{"formula": "CsNaSeF6", "sg": "P312", "case": "-2% biaxial strain parallel to (0001)", "xc": "DFT (LDA)", "V/N [Å³/atom]": 18.6}
{"formula": "CdCN2", "sg": "R-3m", "case": "+0.8% biaxial strain parallel to (11-20)", "xc": "hybrid DFT (HSE06)", "V/N [Å³/atom]": 13.5, "experiment": "unstrained CdCN2 (R-3m): volume 13.10 Å³/atom (diffraction)"}